Computed values

1. VMoN2 (space group P-3m1, trigonal): DFT (PBEsol) ρ(300 K) 16.6 μΩ-cm
2. B2 MnPd (space group Pm-3m, cubic), +2.4% isotropic strain within the (001) plane: MACE-MPA-0 (machine-learned potential) (remark: not the ground state) volume 15.4 Å³ per atom [observed: unstrained MnPd (Pm-3m): volume 15.63 Å³/atom (diffraction)]
3. Ag2ZnPbSe4 (space group I-4, tetragonal), fixed Ag2ZnGeSe4 cell: DFT (r2SCAN) mean nearest-neighbour distance 2.460 angstrom, average nearest-neighbor distance at the 4-coordinate Pb site 2.620 angstrom
4. Zr2Ir3Cd2 (space group R-3m, rhombohedral), uniaxial strain ε = -1.2% along [1-100]: HSEsol computed band gap 0.00 eV
5. K2MgBrClI2 (space group Immm, orthorhombic): hybrid DFT (HSE06) average distance between Br and its 2 nearest neighbours 2.681 angstrom
6. Y2PtAu (space group Fm-3m): DFT (r2SCAN) (remark: without LO-TO splitting) highest-frequency Γ mode without LO–TO splitting 173 cm⁻¹
7. Li2AgInCl6 (space group R3, rhombohedral): DFT (r2SCAN) E_form -1.51 eV/atom
8. β-Ga2Se3 (space group Cc), +4.5% biaxial strain in the (010) plane, other dimensions held: DFT-LDA computed E_g^dir 0.874 eV [observed: unstrained Ga2Se3 (β, Cc): band gap 1.98 eV (300 K, electrical)]
9. LiSb3O4I2 (space group Amm2, orthorhombic): r2SCAN+D4 mean electronic dielectric constant ε_∞ 6.756, direction-averaged n(0) 2.599
10. Ca2Ir2GaSi (space group P4mm): TM (remark: doubtful: it includes the strain energy of another functional's geometry) E_form -0.69 eV/atom
11. Zr3S2Se4 (space group P3m1, trigonal), fixed Ti3S2Se4 cell: r2SCAN+D3(BJ) (remark: without LO-TO splitting) highest-frequency Γ mode without LO–TO splitting 373 cm⁻¹
12. CdHg3ZnSe5 (space group Imm2, orthorhombic): DFT (PBEsol) Hill-averaged shear modulus G_H 16.30 GPa, E_Hill 44.42 GPa, ν (Hill average) 0.363, polycrystalline longitudinal sound velocity 3.253 km/s, transverse sound velocity v_t of the polycrystalline aggregate 1.510 km/s, Debye temperature from elastic wave velocities 168.2 K
13. TaGeSi (space group P4/mmm): vdW-DF2 volume 16.9 Å³ per atom
14. AuSn (space group P6/mmm, hexagonal): HSE03 (remark: doubtful: it relaxed to a cell whose proportions differ from the given one's by over 8%) volume 24.4 Å³ per atom [observed: AuSn (P63/mmc): volume 22.35 Å³/atom (diffraction)]
15. BaZn2AlSn (space group Fmm2, orthorhombic): DFT (r2SCAN) N(E) within ~0.4 eV of E_F 0.330 states/eV per atom
16. Pd2Au (space group I4/mmm, tetragonal): DFT-LDA volume 14.9 Å³ per atom
17. W3IrPt2 (space group P4/mmm, tetragonal): DFT (r2SCAN) (remark: doubtful) phonon contribution to the basal-plane electrical resistivity at 300 K 21.38 μΩ-cm, c-axis electron-phonon resistivity at 300 K 55.15 μΩ-cm, electron-phonon mass enhancement parameter λ 0.816, electron mean free path at 300 K 5.569 nm
18. TiZr2N (space group Immm): DFT (r2SCAN) (remark: without LO-TO splitting) highest-frequency Γ mode without LO–TO splitting 620 cm⁻¹
19. NbAs2 (space group C2/m), +0.5% biaxial strain in the (001) plane: optPBE-vdW lowest zone-centre optic mode frequency (negative when imaginary) 125.0 cm⁻¹
20. Cs2NaMoF6 (space group Fm-3m): Hartree-Fock magnetization M 0.30 Bohr magnetons per atom
21. Cd3Mg2S4Te (space group R3m, rhombohedral): DFT (r2SCAN) (remark: doubtful) κ_L,c(300 K) 3.819 W/(m K)
22. B2NP (space group Pmn2_1, orthorhombic): DFT (PBEsol) B_0 228 GPa
23. RbK4CuO2Te (space group P4/mmm, tetragonal): DFT (r2SCAN) ρ_calc 2.905 g cm⁻³, mean nearest-neighbour distance 2.517 angstrom, length of lattice vector a 5.384 angstrom, c 9.170 angstrom, average nearest-neighbor distance at the 12-coordinate Te site 3.702 angstrom
24. Mg2Nb2O7 (space group C2/m): hybrid DFT (HSE06) computed band gap 5.13 eV
25. ZnRhF6 (space group R-3), +2.4% biaxial strain in the (0001) plane, other dimensions held: hybrid DFT (HSE06) largest atomic spin magnetic moment 0.797 Bohr magnetons
26. HfNb2Al (space group P4/mmm, tetragonal): DFT (r2SCAN) ρ_calc 8.827 g cm⁻³, mean nearest-neighbour distance 2.757 angstrom, length of lattice vector a 3.480 angstrom, c 6.076 angstrom, average nearest-neighbor distance at the 14-coordinate Hf site 3.148 angstrom
27. TiVCo2Sb2 (space group P-4m2, tetragonal): r2SCAN+SOC magnetization M 0.17 Bohr magnetons per atom
28. Y2In2S (space group R-3m, rhombohedral), +2% isotropic strain within the (0001) plane: DFT (r2SCAN) lowest zone-centre optic mode frequency (negative when imaginary) 47.69 cm⁻¹
29. Si5C2Ge3 (space group R3m), at 4 GPa: DFT (r2SCAN) N(E) within ~0.2 eV of E_F 0.119 states/eV per atom
30. Cs2NaLiZn2Se4 (space group C222, orthorhombic): optB88-vdW volume 27.8 Å³ per atom
31. Br3F (space group Cmc2_1, orthorhombic), at a pressure of 2 GPa: r2SCAN+D3(BJ) (remark: without LO-TO splitting) highest-frequency Γ mode without LO–TO splitting 421 cm⁻¹
32. SnGe2STe2 (space group P3m1, trigonal), at a pressure of 2 GPa: hybrid DFT (HSE06) computed E_g^dir 0.705 eV